Simulation summary

Calculations on Sr2PtAl (#160) (ε_[11-20] = -1%, uniaxial) with HISS yield a mean atomic volume of 34 Å3/atom. With PET-MAD-S 1.6+D3(BJ) (machine-learned potential), we obtain for SrCu2Te2 (#139) (ε_[100] = -2.4%, uniaxial) a mean atomic volume of 23 Å3/atom. When unstrained LaInO3 (Pnma) is measured, the volume is 13.97 Å³/atom (295 K, diffraction). With DFT (LDA), we obtain for lanthanum indate (#194) (ε_[11-20] = -3%, uniaxial) a mean atomic volume of 15 Å3/atom. Calculations on YZn6Sb (#123) with DFT-PBEsol yield a mean atomic volume of 18 Å3/atom. With DFT-PBEsol, we obtain for GeSi5C6 (#115) a mean atomic volume of 11 Å3/atom. Calculations on InGa5Sb6 (#146) ((0001) in-plane biaxial strain of -1%) with DFT-HSE06 yield a mean atomic volume of 29 Å3/atom. With N12, we obtain for TiPt4Al3 (#123) a mean atomic volume of 15 Å3/atom. Calculations on Mg2CdZnO4 (#166) (at 5 GPa) with DFT-r2SCAN yield a mean atomic volume of 10 Å3/atom. Calculations on SrBiBS4 (#12) with DFT (LDA) yield a mean atomic volume of 22 Å3/atom. With DFT-r2SCAN, we obtain for Sr2Sc2O5 (#12) a mean atomic volume of 15 Å3/atom. Calculations on FePTe (#14) with r2SCAN+rVV10 yield a mean atomic volume of 16 Å3/atom. Calculations on BaAlSiN3 (#4) with DFT-r2SCAN yield a mean atomic volume of 13 Å3/atom. Calculations on Li2InAlSe2S2 (#5) with r2SCAN+rVV10 yield a mean atomic volume of 22 Å3/atom. With LAK, we obtain for NaLaRuH6 (#216) a mean atomic volume of 11 Å3/atom. Calculations on B1 barium oxide ((001) in-plane biaxial strain of +1.2%) with rigid-ion Morse (force field) yield a mean atomic volume of 21 Å3/atom. With DFT-r2SCAN, we obtain for HfTiRuPtSb2 (Cc) (+1.6% uniaxial strain along [010]) a mean atomic volume of 20 Å3/atom. With DFT-PBEsol, we obtain for BaCaNi2Si2 (P4mm) a mean atomic volume of 22 Å3/atom. Calculations on Y2TeSe3 (P-4m2) with DFT-PBEsol yield a mean atomic volume of 24 Å3/atom. Calculations on Hg2Zn3Se4Te (#160) (at 6 GPa) with DFT-r2SCAN yield a mean atomic volume of 24 Å3/atom. With DFT-r2SCAN, we obtain for ordered Zr0.5Hf0.5C (#160) a mean atomic volume of 16 Å3/atom. Calculations on VMo (Cmmm) with DFT-PBEsol yield a mean atomic volume of 14 Å3/atom. Calculations on WPtAg (P4/nmm) (+2.4% biaxial strain in the (001) plane) with r2SCAN+D3(BJ)-ATM+SOC yield a mean atomic volume of 16 Å3/atom. With rVV10, we obtain for W3MoS3Se5 (P3m1) (at 1.5 GPa) a mean atomic volume of 20 Å3/atom. With DFT-PBEsol, we obtain for Cu2HgSiSe4 (#121) ((001) in-plane biaxial strain of -4.5%) a mean atomic volume of 21 Å3/atom. With DFT-r2SCAN, we obtain for Sr2AuAs (R3m) a mean atomic volume of 33 Å3/atom. With r2SCAN+rVV10, we obtain for Pt2S2ClF3 (#1) a mean atomic volume of 18 Å3/atom. With r2SCANh, we obtain for ordered Si0.5Sn0.5 (#186) ((0001) in-plane biaxial strain of -1%) a mean atomic volume of 27 Å3/atom. With DFT-PBEsol, we obtain for BaFe2C2 (#139) a mean atomic volume of 13 Å3/atom. Calculations on MoSbBi (#139) with HSE06+D3(BJ) yield a mean atomic volume of 23 Å3/atom. With DFT-r2SCAN, we obtain for ScGaAlN3 (#107) (at 8 GPa) a mean atomic volume of 10 Å3/atom. With DFT-r2SCAN, we obtain for ordered InP0.75As0.25 (#25) a mean atomic volume of 26 Å3/atom. Calculations on GaAlPSb (#115) (at 6 GPa) with MS0 yield a mean atomic volume of 23 Å3/atom.